DFT results

DFT-PBEsol gives Ge₂Sb₂SeTe₄ (010) [#8] (5.9 Å film) a calculated energy gap of 0.60 eV. In experiments on Ge2Sb2SeTe4 (alloy, R-3m), the band gap is 0.59 eV (film, FTIR reflectance and ellipsometry).